[r2SCAN] Sn2PbAu2Mg (11-20) [R3m, no. 160], 9.2 Å film (remark: doubtful: it includes the strain energy of another functional's geometry): surface formation energy = 0.7 J m-2
[PBEsol] NiTe, (10-10) film, about 10 Å thick, with S for the outermost Te: electron work function = 5.3 eV
[optB88-vdW] Ga2RuLi (110) [Fm-3m, no. 225], 6.4 Å film: electron work function = 4.5 eV
[PW91+SOC] Au (110) [Im-3m, no. 229], 11.5 Å film: electronic density of states near the Fermi level (within about 0.2 eV) = 0.315 states/eV per atom
[r2SCAN+rVV10] ordered Mg0.25Cd0.5Zn0.25S [P3m1, no. 156], point defect Mn_Zn, 1 in 4: total spin moment per cell = 5 Bohr magnetons, largest atomic spin magnetic moment = 4.228 Bohr magnetons
[PBEsol] PbFeRu2 (110) [Fm-3m, no. 225], 11.0 Å film: surface formation energy = 1.7 J m-2
[HSEsol] PtTiSi (110) [F-43m, no. 216], 10.4 Å film: conduction band minimum below the vacuum level = 4.0 eV
[HSE06@PBE] Cs2HfCl6 [Fm-3m], (111) surface, 11.9 Å film: ionisation energy = 7.8 eV
[LDA] YRh2 [Fd-3m]: electronic density of states near the Fermi level (within about 0.4 eV) = 0.696 states/eV per atom
[r2SCAN+rVV10] MoVTa2O6 [R3, no. 146] (remark: doubtful: it includes the strain energy of another functional's geometry): E_f = -2.4 eV/atom
[PBEsol] PdAuSn2 [P-3m1]: electronic density of states near the Fermi level (within about 0.2 eV) = 0.337 states/eV per atom, Fermi velocity averaged over the Fermi surface = 9.898 10⁵ m/s
[r2SCAN+rVV10] HfSiTe [P4/nmm, no. 129]: electronic density of states near the Fermi level (within about 0.4 eV) = 0.206 states/eV per atom
[r2SCAN] SnPt3S3Se3Te2 [Pm] (remark: doubtful: it includes the strain energy of another functional's geometry): E_f = -0.4 eV/atom
[HSE06@PBE] AlCl3 [C2/m, no. 12], 2D sheet, 4 layers: ionisation energy = 8.8 eV
[SCAN] Be [P6_3/mmc, no. 194], point defect C_i^×, 36-atom cell: electronic density of states near the Fermi level (within about 0.4 eV) = 0.128 states/eV per atom
[PBE] NbTaPdSe6 [Cm, no. 8], 2D sheet, 1 layer: electron work function = 5.2 eV
[PBE] Ca2Pb3Sn3 [P-4m2]: E_f = -0.4 eV/atom
[PBEsol] Mo4Ta (0001) [R-3m, no. 166], 13.7 Å film: average nearest-neighbor distance = 2.623 angstrom, geometric slab thickness excluding atomic radii = 12.17 angstrom, closest atom–atom distance = 2.462 angstrom
[PBE] ordered Sn2.25Si0.75O4 [C222, no. 21], point defect H_i^×, 28-atom cell (remark: doubtful): total spin moment per cell = 0.498 Bohr magnetons, largest atomic spin magnetic moment = 0.094 Bohr magnetons
[PBEsol] NbTi3Si8 [Amm2, no. 38]: a-axis lattice constant = 7.151 angstrom, lattice constant b = 3.516 angstrom, c lattice constant = 13.45 angstrom
[PBE] ZnCdMgO3 (010) [Cm, no. 8], 8.3 Å film: ionisation energy = 5.6 eV
[HSE06@PBE] CdI2-type SnSe2, 2D sheet, 4 layers: computed band gap = 1.1 eV; vs experiment: bulk SnSe2 (1T layered hexagonal (trigonal), P-3m1): band gap 1.0 eV (optical absorption)
[PBE] ZnHg2SSe2 (010) [Cm, no. 8], 4.2 Å film: computed band gap = 1.5 eV
[MACE-MPA-0+D3(BJ) (machine-learned potential)] HgBaGeSe4 [Ama2, no. 40], point defect Si_Ge, 1 in 4: substitutional energy = -0.6 eV